Calculated properties

sodium iodide [Fm-3m]; r2SCAN+D3(BJ); volume 32.7 Å³ per atom [experiment: volume 33.90 Å³/atom (diffraction)]
Ta2O5 [Cmmm], +2% uniaxial strain along [010]; GW (G0W0@PBE); calculated smallest direct gap 4.106 eV [experiment: unstrained Ta2O5 (Amm2): band gap 4.0 eV (powder, diffuse reflectance)]